First-principles data

According to PBE+D3(BJ), ordered GaTe₀.₂₅Se₀.₂₅S₀.₅ in P3m1, No. 156 (biaxially strained by -2.4% in the (0001) plane) has a cell volume per atom of 23.5 Å³/atom. According to EAM (force field), Fe₃Co₃Ni₂ in Pmmm, No. 47 has a cell volume per atom of 11.3 Å³/atom. According to TPSS, ordered Ga₀.₁₂₅Al₀.₈₇₅N in Pmm2, No. 25 has a cell volume per atom of 10.7 Å³/atom. At the PET-OMat-S (machine-learned potential) level, Sr₂Pd₅Cd₅ in P-6m2, No. 187 shows a cell volume per atom of 22.2 Å³/atom. According to PET-OMAD-S (machine-learned potential), HfMoC₂O₈ in I-4m2, No. 119 (external pressure of 1.5 GPa) has a cell volume per atom of 9.0 Å³/atom. At the GGA-PBEsol level, GaAlAs2 in P3m1 shows a cell volume per atom of 22.8 Å³/atom. According to MACE-MPA-0 (machine-learned potential), MnFe₂CoNi₈ in Pmm2, No. 25 has a cell volume per atom of 11.3 Å³/atom. At the PET-MAD-S 1.6 (machine-learned potential) level, HfZr3C2N2 in Cm (+0.75% biaxial strain in the (100) plane) shows a cell volume per atom of 12.6 Å³/atom. According to r2SCAN+rVV10, LiNbO₃ in C2/m, No. 12 (+1% uniaxial strain parallel to [010]) has a cell volume per atom of 11.8 Å³/atom. In experiments on unstrained LiNbO3 (R3c), the volume is 10.62 Å³/atom (293 K, diffraction). At the r²SCAN level, ordered In₀.₂₅Sc₀.₇₅N in Pmm2, No. 25 (biaxially strained by +3% in the (001) plane) shows a cell volume per atom of 14.0 Å³/atom. At the GGA-PBE level, ThCr2Si2-type BaCo₂As₂ in I4/mmm, No. 139 (antiferromagnetic order between adjacent (100) planes) shows a cell volume per atom of 19.6 Å³/atom. At the PET-OMat-S (machine-learned potential) level, Ba₅Bi₃ in P6₃/mcm, No. 193 (+2% uniaxial strain parallel to [1-100]) shows a cell volume per atom of 47.0 Å³/atom. At the WC level, coloradoite (HgTe) shows a cell volume per atom of 34.8 Å³/atom. When it is measured, the volume is 34.01 Å³/atom (diffraction). According to CHGNet 0.3.0 (machine-learned potential), GeO2 in Pccn has a cell volume per atom of 16.5 Å³/atom. As measured, GeO2 (P42/mnm) has a volume of 9.26 Å³/atom (diffraction). According to PBE+D3(BJ), GaSe in P-6m2 (+2.4% uniaxial strain along [11-20]) has a cell volume per atom of 24.7 Å³/atom. In the lab, unstrained GaSe (P-6m2) shows a volume of 24.14 Å³/atom (diffraction). According to WC, Au₂ZnHfS₄ in I-42m, No. 121 has a cell volume per atom of 22.1 Å³/atom. At the GGA-PBE level, TiSi₂O₆ in C222, No. 21 shows a cell volume per atom of 16.0 Å³/atom. At the PET-MAD-S 1.6 (machine-learned potential) level, Re₃B in Cmcm, No. 63 (external pressure of 10 GPa) shows a cell volume per atom of 12.0 Å³/atom. Experimentally, Re3B (Cmcm) at ambient pressure has a volume of 12.21 Å³/atom (diffraction). At the SCAN level, gray As in R-3m shows a cell volume per atom of 21.6 Å³/atom. Experimentally, As (R-3m) has a volume of 21.33 Å³/atom (78 K, diffraction). According to PET-OMat-S+D3(BJ) (machine-learned potential), ordered Ge₀.₂Si₀.₈C in I-4m2, No. 119 (-1.2% uniaxial strain parallel to [110]) has a cell volume per atom of 10.5 Å³/atom. At the PBE+D3(BJ) level, WMoS2Se2 in Cm shows a cell volume per atom of 18.5 Å³/atom. According to MACE-MPA-0+D3(BJ) (machine-learned potential), YErV2O8 in I-4 (+1.5% biaxial strain in the (001) plane) has a cell volume per atom of 12.2 Å³/atom. According to PET-OMat-S (machine-learned potential), ordered Na₂MgSe₀.₅S₁.₅ in Fmm2, No. 42 has a cell volume per atom of 26.1 Å³/atom. At the GGA-PBEsol level, BaSnS₃ in P6₃/mmc, No. 194 shows a cell volume per atom of 25.1 Å³/atom.